| Compound | Symmetry | System | Functional | Remark | Calculated bandgap [eV] | measured |
|---|---|---|---|---|---|---|
| K2CaSc2S5 | Cm, No. 8 | - | r²SCAN+rVV10 | - | 2.01 | - |
| NaScS2 | I4_1/amd, No. 141 | - | HSE | - | 2.50 | - |
| Ni2In-type SrF2 | P63/mmc | - | HSE | - | 8.16 | - |
| Ca2Ir2PtSi5 | Ibam, No. 72 | nonmagnetic calculation | r²SCAN | - | 0.00 | - |
| PdTiF8 | C2, No. 5 | - | HSE | - | 3.51 | - |
| ordered ReSe1.5S0.5 | P-1, No. 2 | - | r²SCAN+rVV10 | - | 1.20 | - |
| BaIn2Se4 | Cccm, No. 66 | - | GGA-PBE | - | 1.83 | BaIn2Se4 (Fddd): band gap = 2.62 eV (single crystal, 11 K, optical energy gap) |
| K3AsTe4 | Pnma, No. 62 | - | HSE | - | 1.09 | - |
| Pb3O(OH)2I2 | C2/m, No. 12 | - | r²SCAN | - | 2.70 | - |
| Eu3(PO4)2 | R-3m | - | r²SCAN | - | 0.89 | - |
| Sr4Ta2O9 | P-3m1 | - | HSE | - | 5.01 | Sr4Ta2O9 (cubic): band gap = 4.81 eV (powder) |
| calcium fluorotitanate (CaTiF6) | Imma, No. 74 | - | HSE | - | 5.02 | - |
| rhombohedral K2Sn2O3 | - | - | HSE | - | 1.73 | - |
| LuCu5S4 | Pmc21 | - | r²SCAN | - | 0.83 | - |
| potassium aluminium hydride (KAlH4) | I4_1/a, No. 88 | - | DD-RSH-CAM | - | 7.89 | - |
| vacancy-ordered double perovskite cesium hexabromopalladate | Fm-3m, No. 225 | - | HSE | - | 1.51 | band gap = 1.6 eV (vacancy-ordered perovskite, direct) |
| LaAlN2 | I-42d, No. 122 | - | HSE | - | 3.24 | - |
| ordered Ga0.5Al0.5N | P3m1, No. 156 | - | HSE | - | 4.24 | - |
| wolframite indium orthotantalate | P2/c, No. 13 | - | DD-r²SCANH with spin-orbit coupling | - | 6.27 | - |
| LiGaB2O5 | Pna2_1, No. 33 | - | DD-r²SCANH with spin-orbit coupling | - | 9.15 | - |
| TlBaLaCuO5 | C2, No. 5 | - | r²SCAN | - | 0.47 | - |
| ordered Na0.5Li0.5Cl | P-4m2, No. 115 | - | r²SCAN0 | - | 7.61 | - |
| CsYTe2 | R-3m, No. 166 | - | HSE | - | 1.95 | - |
| bismuth trisulfide (Bi2S3) | P-3m1, No. 164 | - | an optimally tuned hybrid with spin-orbit coupling | - | 0.93 | Bi2S3 (Pnma): band gap = 1.3 eV (298 K) |
| Nowotny–Juza lithium zinc arsenide | - | - | HSE06 with spin-orbit coupling | - | 1.53 | band gap = 1.51 eV |
| Ta3NbSiTe4 | Pbam | - | r²SCAN+rVV10 | - | 0.00 | - |
| Mn4RuAu | P4/mmm, No. 123 | - | r²SCAN | - | 0.00 | - |
| calcite-type magnesium carbonate | - | - | GW (G0W0 from r²SCAN) | - | 9.14 | - |
| gallium oxide chloride (GaOCl) | Pca2_1, No. 29 | - | DD-RSH-CAM with spin-orbit coupling | - | 6.45 | - |
| Dy2SeS2 | Immm, No. 71 | - | r²SCAN+rVV10 | 4f levels left out | 2.13 | - |
| LiAu2TaS4 | P2/m, No. 10 | - | HSE06+D3 | - | 0.00 | - |
| KSbS2 | C2/c, No. 15 | - | HSE | - | 2.34 | band gap = 1.67 eV (polycrystal, 300 K, database entry flagged as not calculated) |